- Al2PSb in R3m: DFT (PBEsol) theoretical smallest direct gap 0.405 eV
- CaLa2Hg3 in P4/mmm: DFT (PBEsol) (remark: without LO-TO splitting) highest Γ-point phonon frequency 156 cm-1
- stibnite antimony(III) sulfide, +1% uniaxial strain along [001]: HSE06+D3 lowest optical-branch frequency at the BZ center (negative for an imaginary mode) 18.54 cm-1
- BiSbGeO5 in Cm: DFT (r2SCAN) lowest optical-branch frequency at the BZ center (negative for an imaginary mode) 21.24 cm-1, orientationally averaged electronic relative permittivity ε_r,∞ 4.707, directionally averaged long-wavelength refractive index 2.170
- MnCoPtNi in Pmmm, +0.75% biaxial strain in the (001) plane: hybrid DFT (HSE06) theoretical bandgap energy 0.0 eV
- La6Sb2Se3S in C2: r2SCAN+D4+SOC average DOS within approximately ±0.4 eV of the Fermi level 0.517 states/eV per atom
- Sn2GeSi5 in P3m1, +1.6% biaxial strain in the (0001) plane: PET-OMat-S (machine-learned potential) atomic volume 25 Å^3/atom
- LiPd2Sn in Fm-3m: LAK atomic volume 17 Å^3/atom [experiment: volume = 15.36 Å³/atom (diffraction)]
- BaSrLuAsO6 in F-43m: DFT (PBEsol) atomic volume 13 Å^3/atom
- LuCu4In in F-43m, +2.4% biaxial strain in the (001) plane: hybrid DFT (HSE06) (remark: without LO-TO splitting) highest Γ-point phonon frequency 251 cm-1
- ZrZnGe2 in P4/nmm: DFT (PBEsol) crystal density 7.492 g/cc, mean NN distance 2.679 Å, a 3.808 Å, c-axis lattice parameter 9.226 Å, mean distance d_avg of the 8 nearest atoms from the Zn site 2.660 Å
- Ba2SrBi2 in P-3m1: DFT-LDA enthalpy of formation -0.9 eV/atom